First-principles data

[r2SCAN] Co2IrAs3S3 [P21, no. 4]: volume = 15.2 Å³/atom
[PBE] CoO2H [P63/mmc, no. 194]: volume = 7.8 Å³/atom [observed: volume 7.77 Å³/atom (diffraction)]
[r2SCAN] La2FeSb4 [P-4m2, no. 115]: magnetic moment = 0.00 μB/atom
[PBE] ZrIn2 [I41/amd], no spin: density = 7.88 g/cm³, cohesive energy = 3.89 eV/atom, states at Fermi level = 0.39 per eV per atom